How well do first-principles methods describe Ho2Cu(SO4)2(TeO3)2 (P-1)?

Volume. Calculations give 13.19 Å³/atom with DFT-r2SCAN and 13.2 Å³/atom with r²SCAN+U. Measurements give 13.33 Å³/atom (298 K, diffraction).